First-principles data

r2SCAN+D4 predicts that C7H6N4Te (P-1) has a mean atomic volume of 11.4 Å3/atom.
r2SCAN predicts that TiNiCu4Al2 (Pmmm) (-2% biaxial strain in the (010) plane) has a mean atomic volume of 12.5 Å3/atom.
MACE-MPA-0 (machine-learned potential) gives FeAg<sub>3</sub>C<sub>6</sub>N<sub>6</sub> (No. 162) a mean atomic volume of 17.2 Å3/atom.
PET-OMat-S+D3(BJ) (machine-learned potential) gives SnC (No. 160) a mean atomic volume of 16.0 Å3/atom.
Experiment gives CaSiO3 (P-1) a volume of 12.56 Å³/atom (diffraction). HSE06 gives davemaoite (CaSiO<sub>3</sub>) (No. 221) a mean atomic volume of 9.1 Å3/atom.
r2SCAN gives NiPd<sub>4</sub>In (No. 65) a mean atomic volume of 15.0 Å3/atom.
PET-MAD-S 1.6 (machine-learned potential) gives CaCu<sub>4</sub>Sb<sub>2</sub> (No. 136) a mean atomic volume of 18.1 Å3/atom.
HSE06 gives ZrTiGe<sub>2</sub>O<sub>8</sub> (No. 82) (under biaxial strain of +1.2% in the (001) plane) a mean atomic volume of 10.0 Å3/atom.
Measurements on HfRu (Pm-3m) find a volume of 16.90 Å³/atom (diffraction). PBEsol gives B2 HfRu a mean atomic volume of 16.4 Å3/atom.
LDA predicts that Y<sub>2</sub>TeS (No. 194) has a mean atomic volume of 23.2 Å3/atom.
r2SCAN gives RuPd<sub>4</sub>Zn<sub>5</sub> (No. 123) a mean atomic volume of 13.9 Å3/atom.
MACE-MPA-0 (machine-learned potential) gives TiPdS<sub>2</sub> (No. 187) a mean atomic volume of 18.4 Å3/atom.
PET-OMAD-S+D3(BJ) (machine-learned potential) gives Al<sub>2</sub>IBr (No. 12) a mean atomic volume of 33.0 Å3/atom.
r2SCAN gives Mn<sub>2</sub>MoN (No. 187) a mean atomic volume of 11.1 Å3/atom.
Stillinger-Weber (force field) gives Hg<sub>4</sub>STe<sub>3</sub> (No. 156) a mean atomic volume of 31.3 Å3/atom.
PBEsol predicts that Cu<sub>2</sub>HgGeSe<sub>2</sub>Te<sub>2</sub> (No. 38) has a mean atomic volume of 25.4 Å3/atom.
In experiments on unstrained Ni (Fm-3m), the volume is 10.94 Å³/atom (diffraction). PBEsol predicts that hcp Ni (ε_[0001] = +1.5%, uniaxial) has a mean atomic volume of 10.5 Å3/atom.
HSE06 predicts that Mg4Zn4S7Se (P3m1) (-3% biaxial strain in the (10-10) plane) has a mean atomic volume of 21.0 Å3/atom.
PBEsol predicts that SnPb<sub>4</sub>S<sub>2</sub>Te<sub>3</sub> (No. 107) (under biaxial strain of +0.8% in the (001) plane) has a mean atomic volume of 30.5 Å3/atom.
Experimentally, unstrained BaCu2O2 (I41/amd) has a volume of 16.48 Å³/atom (diffraction). rigid-ion Morse (force field) gives BaCu<sub>2</sub>O<sub>2</sub> (No. 141) (ε_[100] = -1%, uniaxial) a mean atomic volume of 15.9 Å3/atom.
HSE06 predicts that Sc<sub>2</sub>Ti<sub>2</sub>WAl<sub>3</sub> (No. 119) has a mean atomic volume of 17.3 Å3/atom.
HSE06 gives NiPtPd<sub>4</sub>Au<sub>2</sub> (No. 139) a mean atomic volume of 15.3 Å3/atom.
HSE12 predicts that WAu<sub>3</sub> (No. 59) (ε_[010] = +0.75%, uniaxial) has a mean atomic volume of 16.8 Å3/atom.
r2SCAN predicts that CdHgZn<sub>2</sub>S<sub>4</sub> (No. 42) has a mean atomic volume of 22.5 Å3/atom.
Experiment gives SmSF (P4/nmm) at ambient pressure a volume of 17.18 Å³/atom (diffraction). MACE-MPA-0 (machine-learned potential) predicts that SmSF (No. 129) (at 12 GPa) has a mean atomic volume of 16.1 Å3/atom.
HSE12s gives Ba2Pd3SiZn4 (C222) a mean atomic volume of 21.5 Å3/atom.
Measurements on unstrained MgAl2O4 (Fd-3m) find a volume of 9.42 Å³/atom (diffraction). HSE06 predicts that MgAl<sub>2</sub>O<sub>4</sub> spinel (No. 227) (ε_[111] = +1.5%, uniaxial) has a mean atomic volume of 9.5 Å3/atom.
HSE06+D3 predicts that BI<sub>3</sub> (No. 176) (at 8 GPa) has a mean atomic volume of 27.0 Å3/atom.
PBEsol gives CoPt<sub>2</sub>Pd<sub>2</sub> (No. 139) a mean atomic volume of 14.0 Å3/atom.
PET-OMat-S (machine-learned potential) predicts that Hg<sub>2</sub>MgSeTe<sub>2</sub> (No. 156) has a mean atomic volume of 33.6 Å3/atom.
r2SCAN gives Ba<sub>2</sub>SeTe (No. 129) a mean atomic volume of 46.5 Å3/atom.
r2SCAN predicts that MgLaIrGe2 (I-4m2) (+1.2% uniaxial strain along [001]) has a mean atomic volume of 19.8 Å3/atom.